First-principles data

With SevenNet-0 (machine-learned potential), we obtain for Nb₄Pd₃P₈ (space group P-4m2, No. 115) (at p = 3 GPa) a mean atomic volume of 15.3 Å³/atom.

With PBE, we obtain for SrFeNO2 (space group P4/mmm) a mean atomic volume of 11.5 Å³/atom.

Calculations on NbCrAlC (space group P63mc) with PBE yield a mean atomic volume of 12.9 Å³/atom.

Calculations on Mo3NbS8 (space group P-6m2) with rev-vdW-DF2 yield a mean atomic volume of 18.1 Å³/atom.

Calculations on ordered InAs₀.₇₅Sb₀.₂₅ (space group P3m1, No. 156) with GFN1-xTB (tight binding) yield a mean atomic volume of 29.6 Å³/atom.

Calculations on ordered Hf₀.₅Zr₀.₅O₂ (space group I4₁/a, No. 88) (+3% biaxial strain parallel to (001)) with PBE yield a mean atomic volume of 11.9 Å³/atom.

Calculations on La2Si2O7 (space group Cmc21) with SevenNet-l3i5 (machine-learned potential) yield a mean atomic volume of 11.7 Å³/atom. Measurements on La2Si2O7 (P-1) find a volume of 13.17 Å³/atom (diffraction).

With r²SCAN, we obtain for ordered Sn₀.₅Si₀.₅O₂ (space group Pmma, No. 51) a mean atomic volume of 22.1 Å³/atom.

Calculations on YInGa₄N₆ (space group Cm, No. 8) with SevenNet-l3i5 (machine-learned potential) yield a mean atomic volume of 13.3 Å³/atom.

With GFN1-xTB (tight binding), we obtain for InP (-1.2% biaxial strain parallel to (110)) a mean atomic volume of 26.3 Å³/atom. Measurements on unstrained InP (F-43m) find a volume of 25.41 Å³/atom (diffraction).

Calculations on Mo4Se5Te3 (space group P3m1) with PET-MAD-S 1.6+D3(BJ) (machine-learned potential) yield a mean atomic volume of 22.4 Å³/atom.

With LDA, we obtain for LiSrZrNbO6 (space group F-43m) a mean atomic volume of 13.1 Å³/atom.